r2SCAN+D4 gives paraelectric antimony sulfoiodide a V/N of 30.6 Å^3/atom. As measured, it has a volume of 29.49 Å³/atom (diffraction). CAM-B3LYP gives uraninite (uranium dioxide) (based on the r²SCAN + U crystal structure) a calculated electronic band gap of 6.05 eV. Experiment gives UO2 (Fm-3m) a band gap of 2.3 eV.